First-principles data

Formula & Space group & Case & Method & Calculated VBM–CBM gap [eV] & experiment \\
\hline
Y-Ga compound YGa$_4$ & No. 11 & - & DFT-HSE06 & 0.00 & - \\
FePdSe$_4$ (iron palladium selenide) & No. 14 & - & WC & 0.00 & - \\
Ce$_2$O$_2$Cl$_5$ & No. 65 & (010) biaxial strain, ε = -0.75% & MS0 & 0.00 & - \\
TiCo2Sn & P4/mmm & -1% biaxial strain in the (001) plane & DFT (LDA) & 0.00 & - \\
AuGeSb & No. 198 & using the AuSnSb cell parameters & DFT-PBEsol & 0.00 & - \\
Mg$_2$SnCdSe$_4$ (magnesium tin cadmium selenide) & No. 12 & - & DFT-r2SCAN & 0.56 & - \\
Sc-V-Ir compound ScVIr$_6$ & No. 123 & - & DFT (LDA) & 0.00 & - \\
HfS$_3$ (hafnium sulfide) & No. 11 & +1% strain along the [010] axis, no transverse cell relaxation & SCAN0 & 2.91 & unstrained HfS3 (ZrSe3 type, P21/m): optical gap 2.8 eV (optical absorption) \\
MgZn5Se2Te4 & P3m1 & -2.4% biaxial strain in the (0001) plane & DFT-HSE06 & 1.57 & - \\
Mn-Fe-Sn compound MnFe$_2$Sn & No. 123 & - & BLYP & 0.00 & - \\
Sr$_2$MgH$_6$ (strontium magnesium hydride) & No. 164 & +2% strain along the [11-20] axis, no transverse cell relaxation & DFT (LDA) & 2.33 & - \\
MgB$_2$GeO$_6$ & No. 148 & sheared by +3% between the [1-100] and [0001] axes & DFT (LDA) & 4.49 & - \\
BaAl2O4 & P6322 & -2.4% biaxial strain in the (0001) plane & PBE0 & 6.53 & BaAl2O4 (P63): optical gap 6.5 eV (roughly, at 10 K, by ultraviolet excitation spectroscopy, on a powder) \\
ordered AlSnTe$_{0.5}$Se$_{0.5}$ & No. 10 & - & DFT-HSE06 & 0.00 & - \\
Y-Ti-Co compound Y$_3$TiCo$_8$ & No. 160 & at a pressure of 5 GPa & DFT-PBEsol & 0.00 & - \\
MnPtTe (manganese platinum telluride) & No. 160 & ε_[1-100] = -0.5%, uniaxial & PBEsol+DMFT & 0.00 & - \\
Hf$_3$S$_5$Te & No. 157 & - & DFT (LDA) & 0.68 & - \\
C6H8N2O2 & P21/c & at 0.5 GPa & DFT (LDA) & 2.21 & - \\
Ti-Pd-Sn compound Ti$_6$PdSn & No. 143 & - & HSEsol & 0.00 & - \\
Mn-Fe-Pd compound MnFe$_5$Pd$_2$ & No. 47 & - & PBEsol+DMFT & 0.00 & - \\
ordered PbHgS$_{1.75}$Se$_{0.25}$ & No. 156 & - & DFT (LDA) & 0.00 & - \\
RuNi$_7$Si$_8$ (ruthenium nickel silicide) & No. 8 & - & DFT (LDA) & 0.00 & - \\
Sr3CoZnO6 & R-3c & spins ferromagnetic & DFT-PBEsol & 0.00 & - \\
Lu-Ti-Zn compound Lu$_5$TiZn$_6$ & No. 71 & - & DFT-HSE06 & 0.00 & - \\